DD-r²SCANH run on Br2 Cs2 F2 Pt1 (space group Pmm2) finished: calculated energy gap = 5.5 eV
sX-LDA run on Ge1 S1 Se3 Sn1 (space group P3m1) finished: calculated energy gap = 0.4 eV
HSE run on La1 Ni1 Sc2 (space group P4/mmm) finished: calculated energy gap = 0.0 eV
r²SCAN+D3(BJ)-ATM run on Pt2 S3 Se3 Ti1 (space group Cm) finished: calculated energy gap = 0.7 eV
HSE12s run on Cu4 Ge2 Ti3 (space group P-62m) finished: calculated energy gap = 0.0 eV
GGA-PBEsol run on Al1 C2 In1 V4 (space group P-6m2) finished: calculated energy gap = 0.0 eV
HSE run on KNaAu2Te2 (space group Amm2), on the lattice of KNaAu2Se2 finished: calculated energy gap = 2.0 eV
HSE run on Al1 C2 (space group P6/mmm), with the lattice vectors of AlB2 finished: calculated energy gap = 0.0 eV
GW (G0W0 from r²SCAN) run on Al1 B1 Ga2 N4 (space group P-42m) finished: calculated energy gap = 4.4 eV
HSE run on In5 P3 Sb2 (space group Imm2) finished: calculated energy gap = 0.2 eV
AM05 run on La1 Lu1 O3 (space group Pmn21) finished: calculated energy gap = 2.4 eV; vs experiment: La1 Lu1 O3 (perovskite, Pnma): optical gap = 5.6 eV
DFT-LDA run on Nb3Mo2Rh (space group P4/mmm) finished: calculated energy gap = 0.0 eV
HISS+SOC run on Mg2 N3 Nb1 (space group C2/c) finished: calculated energy gap = 2.8 eV
HSE run on Mo1 Pd4 (space group I4/m), biaxially strained by +2% in the (001) plane finished: calculated energy gap = 0.0 eV
optB88-vdW run on CaSr3S4 (space group Cmmm) finished: calculated energy gap = 2.7 eV
rev-vdW-DF2 run on B2 Ta1 Ti1 (space group Amm2) finished: calculated energy gap = 0.0 eV
HSE12+SOC run on Bi2 O1 S2 (space group P4/nmm), +2.25% [001]/[100] shear strain finished: calculated energy gap = 0.7 eV; vs experiment: unstrained Bi2 O1 S2 (tetragonal layered, CeOBiS2 type, P4/nmm): band gap = 0.99 eV (powder, diffuse reflectance)
r²SCANh run on m-LaNbO4, biaxially strained by +1% in the (010) plane finished: calculated energy gap = 5.1 eV; vs experiment: LaNbO4 (C2/c): optical gap = 4.35 eV (from a fit that allows for excitons, at an unstated temperature, by diffuse reflectance, on a powder)
HSE run on In2 Zn1 (space group Cmmm) finished: calculated energy gap = 0.0 eV
AM05 run on Ag1 Au1 Te1 Y2 (space group Amm2) finished: calculated energy gap = 0.0 eV
PBE0-1/3 run on Na1 Se2 Ta1 (space group P-6m2) finished: calculated energy gap = 1.8 eV
GGA-PBEsol run on TaWTi2C4 (space group P3m1) finished: calculated energy gap = 0.0 eV
MGGAC run on Ni5 Ta1 (space group Cmmm) finished: calculated energy gap = 0.0 eV
HSE run on Sc2ZrIn (space group P4/mmm), +1% biaxial strain in the (001) plane finished: calculated energy gap = 0.0 eV